Simulation summary

DFT-PBE run on copper iron carbide CuFeC (space group Fdd2) finished: unit-cell parameter a = 7.971 Å, b-axis length = 9.248 Å, c-axis lattice parameter = 6.139 Å
DFT-PBE run on In2AlSb3 (space group P3m1) finished: unit-cell parameter a = 4.596 Å, c-axis lattice parameter = 22.54 Å, mass density = 5.010 g/cm^3, nearest-neighbor distance averaged over all atoms = 2.788 Å
DFT-PBEsol run on Sb2PCl (space group P3m1), at 1.5 GPa finished: unit-cell parameter a = 3.754 Å, c-axis lattice parameter = 23.48 Å, mass density = 5.388 g/cm^3, nearest-neighbor distance averaged over all atoms = 2.773 Å, shortest P–neighbor distance in the first coordination shell = 2.570 Å, maximum first-shell bond length around phosphorus = 2.625 Å
DFT (r2SCAN) run on In2Al2PAs3 (space group R3m) finished: unit-cell parameter a = 3.820 Å, c-axis lattice parameter = 38.05 Å, mass density = 5.588 g/cm^3, nearest-neighbor distance averaged over all atoms = 2.674 Å, shortest P–neighbor distance in the first coordination shell = 2.540 Å, maximum first-shell bond length around phosphorus = 2.781 Å
DFT-PBE run on lanthanum nickel boride La4Ni3B6 (space group R-3m) finished: unit-cell parameter a = 5.342 Å, c-axis lattice parameter = 23.62 Å
DFT-PBE run on ordered InTe0.5S0.5 (space group Pmn21) finished: unit-cell parameter a = 4.251 Å, b-axis length = 5.269 Å, c-axis lattice parameter = 11.10 Å, mass density = 5.198 g/cm^3, nearest-neighbor distance averaged over all atoms = 2.646 Å
DFT-PBE run on HfWN2 (space group P-6m2) finished: unit-cell parameter a = 2.946 Å, c-axis lattice parameter = 5.914 Å, mass density = 14.58 g/cm^3, nearest-neighbor distance averaged over all atoms = 2.209 Å, shortest Hf–neighbor distance in the first coordination shell = 2.350 Å, maximum first-shell bond length around hafnium = 2.350 Å
DFT-PBEsol run on strontium titanium niobium oxide Sr2TiNbO6 (space group P4/mmm) finished: unit-cell parameter a = 5.592 Å, c-axis lattice parameter = 3.968 Å, mass density = 5.515 g/cm^3, nearest-neighbor distance averaged over all atoms = 2.140 Å, shortest Sr–neighbor distance in the first coordination shell = 2.796 Å, maximum first-shell bond length around strontium = 2.801 Å
DFT (r2SCAN) run on beta-WB, at 5 GPa finished: unit-cell parameter a = 3.151 Å, b-axis length = 8.430 Å, c-axis lattice parameter = 3.083 Å, mass density = 15.79 g/cm^3, nearest-neighbor distance averaged over all atoms = 2.084 Å, shortest B–neighbor distance in the first coordination shell = 1.855 Å [experiment: WB (oC8, Cmcm): a = 3.19 Å (on the paper's own axes); WB (β, Cmcm) at ambient pressure: density = 16 g/cm³]
DFT-PBEsol run on calcium cobalt zirconium oxide CaCo2ZrO6 (space group R32), at 3 GPa finished: unit-cell parameter a = 5.255 Å, c-axis lattice parameter = 11.89 Å, mass density = 6.045 g/cm^3, nearest-neighbor distance averaged over all atoms = 1.928 Å, shortest Co–neighbor distance in the first coordination shell = 1.870 Å, maximum first-shell bond length around cobalt = 1.897 Å
DFT (r2SCAN) run on strontium lead zirconium oxide Sr2PbZrO6 (space group Fm-3m), at 2.5 GPa finished: unit-cell parameter a = 8.331 Å, mass density = 6.544 g/cm^3, nearest-neighbor distance averaged over all atoms = 2.237 Å, shortest Pb–neighbor distance in the first coordination shell = 2.114 Å, maximum first-shell bond length around lead = 2.114 Å, volume strain εV = -1.599 %
DFT-PBE run on Zn3Si2GeN6 (space group P31m), uniaxial strain ε = -0.8% along [11-20] finished: unit-cell parameter a = 5.405 Å, c-axis lattice parameter = 5.302 Å, mass density = 5.092 g/cm^3, nearest-neighbor distance averaged over all atoms = 1.810 Å, shortest Ge–neighbor distance in the first coordination shell = 1.783 Å, maximum first-shell bond length around germanium = 1.783 Å
DFT-PBEsol run on Cd3SeTe2 (space group I-4m2) finished: unit-cell parameter a = 4.507 Å, c-axis lattice parameter = 18.98 Å, mass density = 5.782 g/cm^3, nearest-neighbor distance averaged over all atoms = 2.734 Å, shortest Se–neighbor distance in the first coordination shell = 2.670 Å, maximum first-shell bond length around selenium = 2.670 Å
DFT-PBEsol run on gallium antimonide GaSb finished: unit-cell parameter a = 6.112 Å, mass density = 5.570 g/cm^3, nearest-neighbor distance averaged over all atoms = 2.647 Å, shortest Ga–neighbor distance in the first coordination shell = 2.647 Å, maximum first-shell bond length around gallium = 2.647 Å [experiment: a = 6.09 Å (cubic, single crystal), density = 5.61 g/cm³ (cubic)]
DFT (LDA) run on Hf3Nb2Ga3 intermetallic (space group P63/mcm) finished: unit-cell parameter a = 7.778 Å, c-axis lattice parameter = 5.341 Å, mass density = 11.04 g/cm^3, nearest-neighbor distance averaged over all atoms = 2.691 Å [experiment: a = 7.879, c = 5.447 Å (diffraction)]
PBE+D3(BJ) run on AlBN2 (space group P-6m2) finished: unit-cell parameter a = 2.868 Å, c-axis lattice parameter = 6.827 Å, mass density = 2.247 g/cm^3, nearest-neighbor distance averaged over all atoms = 1.656 Å
DFT-PBEsol run on Fe3Co7 intermetallic (space group Amm2), -1% (001) biaxial strain finished: unit-cell parameter a = 4.003 Å, b-axis length = 2.426 Å, c-axis lattice parameter = 21.50 Å, mass density = 9.227 g/cm^3, nearest-neighbor distance averaged over all atoms = 2.426 Å, shortest Fe–neighbor distance in the first coordination shell = 2.426 Å
DFT-PBEsol run on ruthenium tungsten niobium oxide RuW2NbO8 (space group Cmmm), at 3 GPa finished: unit-cell parameter a = 6.838 Å, b-axis length = 6.885 Å, c-axis lattice parameter = 5.563 Å, mass density = 8.745 g/cm^3, nearest-neighbor distance averaged over all atoms = 1.966 Å, shortest Ru–neighbor distance in the first coordination shell = 1.936 Å
PBE+D3(BJ) run on VI2 (space group P-3m1) finished: unit-cell parameter a = 4.046 Å, c-axis lattice parameter = 6.494 Å, mass density = 5.497 g/cm^3, nearest-neighbor distance averaged over all atoms = 2.813 Å [experiment: a = 4.06 Å, density = 5.25 g/cm³ (X-ray density)]
DFT-PBEsol run on monoclinic InGaO3, -0.8% (001) biaxial strain finished: unit-cell parameter a = 12.90 Å, b-axis length = 3.207 Å, c-axis lattice parameter = 6.053 Å, mass density = 6.301 g/cm^3, nearest-neighbor distance averaged over all atoms = 1.900 Å, shortest In–neighbor distance in the first coordination shell = 2.108 Å
DFT-PBE run on barium calcium hafnium oxide BaCaHf2O6 (space group P4/mmm), at 3 GPa finished: unit-cell parameter a = 5.850 Å, c-axis lattice parameter = 4.132 Å, mass density = 7.403 g/cm^3, nearest-neighbor distance averaged over all atoms = 2.236 Å, shortest O–neighbor distance in the first coordination shell = 2.066 Å, maximum first-shell bond length around oxygen = 2.069 Å
PBE+U run on lithium manganese oxide Li14Mn2O9 (space group P-3) finished: unit-cell parameter a = 5.885 Å, c-axis lattice parameter = 8.078 Å
DFT-PBEsol run on copper chromium oxide CuCrO2 (space group C2/m), at 20 GPa finished: unit-cell parameter a = 4.548 Å, b-axis length = 2.822 Å, c-axis lattice parameter = 5.947 Å, mass density = 6.584 g/cm^3, nearest-neighbor distance averaged over all atoms = 1.833 Å, shortest Cu–neighbor distance in the first coordination shell = 1.804 Å
DFT-PBEsol run on 4H-Ge finished: unit-cell parameter a = 4.015 Å, c-axis lattice parameter = 13.17 Å, mass density = 5.248 g/cm^3, nearest-neighbor distance averaged over all atoms = 2.458 Å, shortest Ge–neighbor distance in the first coordination shell = 2.455 Å, maximum first-shell bond length around germanium = 2.479 Å [experiment: a = 3.99, c = 13.107 Å (4-layer polytype, powder X-ray diffraction refinement); Ge (cubic, Fd-3m): density = 5.323 g/cm³ (298 K)]